crystal; space group; system; method; remark; result; experiment
tetragonal Sc₂Ti₂CdSb; I4mm, no. 107; -; SevenNet-l3i5 (machine-learned potential); -; "single-crystal elastic constant C44 17.77 GPa; ν_VRH 0.391"; -
monoclinic ScNbCoSi₂; C2/m, no. 12; -; AM05; -; near-Fermi-level density of states (DOS, window half-width ≈ 0.2 eV) 0.703 states/eV per atom; -
monoclinic Co₄PdPt; Cm, no. 8; ferromagnetic; PBEsol; -; "near-Fermi-level density of states (DOS, window half-width ≈ 0.4 eV) 1.067 states/eV per atom; spin polarization near the Fermi level -63.90 %; largest atomic spin magnetic moment 1.841 μB"; -
orthorhombic CaMgTi₄O₁₀; Amm2, no. 38; -1% [001] uniaxial strain; r2SCAN+D3(BJ); -; average volume per atom 13.6 Å³ per atom; -
orthorhombic Al₅Cd; Pmma, no. 51; with the lattice vectors of Al₅Zn; PBEsol; -; near-Fermi-level density of states (DOS, window half-width ≈ 0.4 eV) 0.360 states/eV per atom; -
hexagonal ScTaNi₄Ga₂; P6̄m2, no. 187; -; r2SCAN; -; near-Fermi-level density of states (DOS, window half-width ≈ 0.2 eV) 0.554 states/eV per atom; -
triclinic C₂₀H₁₆Br₂; P1̄, no. 2; under 4.5 GPa; PET-OMat-S+D3(BJ) (machine-learned potential); -; average volume per atom 8.4 Å³ per atom; C20H16Br2 (P-1) at ambient pressure: volume 10.60 Å³/atom (133 K, diffraction)
tetragonal Ta₅WV₄; P4/mmm, no. 123; -; r2SCAN+rVV10; -; average volume per atom 15.8 Å³ per atom; -
orthorhombic LuZr₄In; Cmmm, no. 65; -; PET-MAD-S 1.6 (machine-learned potential); -; average volume per atom 23.7 Å³ per atom; -
cubic MgTe; F4̄3m, no. 216; -; r2SCAN; -; average volume per atom 33.8 Å³ per atom; MgTe (P63mc): volume 33.00 Å³/atom (diffraction)
orthorhombic Mn₂CoSi₃; Cmmm, no. 65; +3% [100] uniaxial strain; PBEsol; -; magnetic moment 0.00 μB/atom; -
Zr4IrZn3; Pmmm; -; PBEsol; -; incompressibility 132 GPa; -
LiIO3; P63; +1% uniaxial strain along [0001]; r2SCAN; -; electron effective mass 0.75 m_0; -
MgHgCdS3; P3m1; -; LDA; -; harmonic average of the effective mass of holes over crystal directions 0.251 m_0; -
tetragonal Cu₅Cd₂Al; I4/mmm, no. 139; -; r2SCAN; -; average volume per atom 13.9 Å³ per atom; -
tetragonal CrPd₂PtNi₄; P4/mmm, no. 123; -; AM05+SOC; not the ground state; calculated band-gap energy 0.00 eV; -
Y2Cu2S; P-6m2; -; LDA; -; near-Fermi-level density of states (DOS, window half-width ≈ 0.2 eV) 0.594 states/eV per atom; -
monoclinic CaV₂O₂F₈; C2/m, no. 12; under 1 GPa; r2SCANh; -; calculated minimum direct energy gap 4.504 eV; -
orthorhombic GaAlPAs; Pmm2, no. 25; -3% isotropic strain within the (001) plane; PBEsol; -; εs 12.2; -
Ni7PdAl4; Pm; -; LDA; -; near-Fermi-level density of states (DOS, window half-width ≈ 0.4 eV) 0.577 states/eV per atom; -
Np2Rh2Zn; P4/mbm; -; optPBE-vdW; -; magnetic moment 1.44 μB/atom; -
tetragonal MnRh₂Sb; I4/mmm, no. 139; -; SevenNet-0 (machine-learned potential); doubtful: it relaxed to a cell whose proportions differ from the given one's by over 8%; "single-crystal elastic constant C44 23.11 GPa; ν_VRH 0.456; aggregate compressional wave velocity VP 4.293 km s⁻¹; S-wave velocity of the polycrystalline material 1.219 km s⁻¹; Debye characteristic temperature from elastic data 165.3 K"; -
monoclinic BaCuBiS₃; P2₁/m, no. 11; -0.75% [010] uniaxial strain; r2SCAN; doubtful; harmonic average of the effective mass of holes over crystal directions 1.589 m_0; -
monoclinic K₂NiPbO₄; P2/m, no. 10; opposite spins on successive (010) layers; HISS; -; calculated band-gap energy 3.20 eV; -